Computed values

Ba5Sb3O (I4/mcm) / r²SCAN+rVV10 / volume: 36.8 Å^3/atom
AgAlSnS4 (I-4) / r²SCAN+rVV10 / volume: 23.6 Å^3/atom
Ag2ZnGa (Imm2) / r2SCAN / volume: 16.2 Å^3/atom
eta-Fe2C / OFR2 / volume: 9.3 Å^3/atom
DyCuGe (P63mc) / r2SCAN / volume: 18.7 Å^3/atom
Sc3Ni2Zn3 (Cmcm) / r2SCAN / volume: 16.4 Å^3/atom
Dy2GeCl2 (R-3m) / HSE06+D3 / volume: 25.1 Å^3/atom
Sr3Lu4O9 (R32) / r2SCAN / volume: 15.3 Å^3/atom
YPt4 (Imma) / PBEsol / volume: 16.7 Å^3/atom
Ho3O2Se (P-3m1) / r2SCAN / volume: 16.6 Å^3/atom
ordered In0.75Al0.25Sb (I-42m) / r²SCAN+rVV10 / volume: 33.1 Å^3/atom
ScZr3N4 (R-3m) / r2SCAN / volume: 11.9 Å^3/atom
La4Sn2Sb (I-42d) / r2SCAN / volume: 33.7 Å^3/atom
Cd2V2O7 (C2/m) / r²SCANh / volume: 14.0 Å^3/atom; vs experiment: Cd2V2O7 (P-1): volume 12.79 Å³/atom (296 K, diffraction)
α-CsSb / r2SCAN / volume: 48.3 Å^3/atom; vs experiment: volume 46.16 Å³/atom (diffraction)
Cu2ZnSnSeS3 (Cm) / HSE06 / volume: 21.0 Å^3/atom
PtTe2 (P-3m1) / vdW-DF-cx / volume: 24.5 Å^3/atom; vs experiment: volume 24.43 Å³/atom (diffraction)
HgCd2Te3 (Imm2) / HSE06+D3 / volume: 33.5 Å^3/atom
Sr3InSbO7 (I4mm) / HSE06 / volume: 14.6 Å^3/atom
AuSb4Te7 (P-3m1) / HSE06+D3 / volume: 28.8 Å^3/atom
La3AlO (Pm-3m) / r2SCAN / volume: 25.6 Å^3/atom
Cs2Se (Pnma) / r²SCAN+rVV10 / volume: 42.8 Å^3/atom
Sc2NCl2 (P-3m1) / rev-vdW-DF2 / volume: 17.0 Å^3/atom
Nb5Al2C3 (R-3m) / r2SCAN / volume: 13.9 Å^3/atom